Simulation summary

At the LDA level, Nb6BS3 (P6322, #182) shows a net magnetic moment of 0.00 μB/atom.
According to r2SCAN+rVV10, Li4GeO4 (C2, #5) has a volume of 9.6 Å³/atom. In the lab, Li4GeO4 (Cmcm) shows a volume of 9.60 Å³/atom (diffraction).
According to r²SCAN, TaPuBa2O6 (Fm-3m, #225) has a formation energy of -3.31 eV/atom.
According to r²SCAN, KPt2Au3 (P6/mmm) has a shear modulus of 39 GPa and a Young's modulus of 104 GPa.
At the r²SCAN level, PdBi2 (Pa-3) shows a net magnetic moment of 0.00 μB/atom.
According to r²SCAN, BaReO3 (P63/mmc) has a density of 9.08 g/cm³, an energy above competing phases of 45 meV/atom and a cohesive energy of 5.93 eV/atom.
According to r²SCAN, PtLa2Si3 (Fmmm, #69) has a formation energy of -1.10 eV/atom.
At the r²SCAN level, RuFe2Ba3O9 (R-3m, #166) shows a formation energy of -2.20 eV/atom.
At the r²SCAN level, KFeTi2Se5 (P21/m) shows a net magnetic moment of 0.00 μB/atom.
According to r²SCAN, GaTaMn2 (Fm-3m, #225) has a shear modulus of 60 GPa and a Young's modulus of 154 GPa.
At the r2SCAN+U level, Th2FeLaO6 (R-3m, #166) shows a density of 7.79 g/cm³ and an energy above competing phases of 134 meV/atom.
According to r2SCAN+D4, TiZr2S6 (P-31m, #162) has a density of 3.55 g/cm³ and an energy above competing phases of 18 meV/atom.
At the HSE06+D3 level, PtPdBr4 (P2/c, #13) shows a calculated least direct gap of 1.99 eV, a calculated band gap with spin-orbit coupling of 1.43 eV, a density of 6.45 g/cm³ and an energy above competing phases of 23 meV/atom.
At the r2SCAN+rVV10 level, VMn2NiO6 (P1, #1) shows an energy above competing phases of 25 meV/atom.
According to r²SCAN, CuMnGe (Cmcm, #63) has a volume of 13.8 Å³/atom.
According to r²SCAN, Ni2K8Se2Cl7 (I4/mmm, #139) has a density of 2.91 g/cm³, an energy above competing phases of 49 meV/atom, a cohesive energy of 3.37 eV/atom and a states at Fermi level of 0.22 per eV per atom.
According to vdW-DF-cx, RaSnSe2 (Pm) (no spin) has a formation energy of -1.22 eV/atom.
According to r²SCAN, FeO2H2F (P1, #1) has a volume of 8.9 Å³/atom.
According to r²SCAN, RbP3O8 (P1, #1) has a density of 2.35 g/cm³, an energy above competing phases of 16 meV/atom and a cohesive energy of 5.04 eV/atom.
According to r2SCAN+rVV10, RuSe2O6 (Imm2, #44) has a volume of 12.9 Å³/atom.
According to r2SCAN+U+rVV10, VSBr3 (P2/c, #13) has a density of 4.03 g/cm³ and an energy above competing phases of 155 meV/atom.
According to r²SCAN, Lu2BaGe2O8 (R-3, #148) has a net magnetic moment of 0.00 μB/atom.
At the the learned potential PET-OMATPES, at its own relaxed structure and not DFT's level, FeV4P4 (I4/m, #87) shows a volume in a learned potential, at its own relaxed structure of 14.00 Å³ per atom, a formation energy in a learned potential, at its own relaxed structures of -0.730 eV per atom and an energy above rivals in a learned potential, at its own relaxed structures of 95 meV per atom.
According to HSE, Se (R-3, #148) has a calculated band gap of 2.05 eV. In the lab, it shows a band gap of 1.9 eV (rhombohedral (Se6 rings)).
At the r2SCAN+rVV10 level, CaMg4CdP4 (P-3m1) shows a net magnetic moment of 0.00 μB/atom.
According to r2SCAN+rVV10, K9I8 (P-3m1, #164) has a formation energy of -1.58 eV/atom.
At the r2SCAN, harmonic level, BaB2O4 (P212121, #19) shows a lowest optical phonon at Γ (negative if imaginary) by r2SCAN of 38 cm⁻¹, a highest phonon at Γ without the LO shift by r2SCAN of 1533 cm⁻¹, a lowest phonon among the waves that double the cell (negative if imaginary) by r2SCAN of 22 cm⁻¹, a most imaginary phonon (negative, or 0 if there is none) by r2SCAN of 0 cm⁻¹, a top of the phonon spectrum by r2SCAN of 1537 cm⁻¹ and a mean phonon frequency by r2SCAN of 558 cm⁻¹.
According to r²SCAN, CoNb4P (P4/mcc, #124) has a volume of 15.6 Å³/atom. In the lab, it shows a volume of 15.58 Å³/atom (diffraction).
According to r2SCAN+U, Co3Cs5O8 (I-4, #82) has a volume of 21.2 Å³/atom.
According to GGA-PBE, Li2IBr (R3, #146) has a density of 2.31 g/cm³, an energy above competing phases of 41 meV/atom and a cohesive energy of 2.84 eV/atom.
At the r2SCAN+rVV10 level, SrOHF (P4/nmm, #129) shows a net magnetic moment of 0.00 μB/atom.
At the GGA-PBE level, LiGd2VO6 (P21/c) shows a density of 6.84 g/cm³, an energy above competing phases of 101 meV/atom and a cohesive energy of 6.21 eV/atom.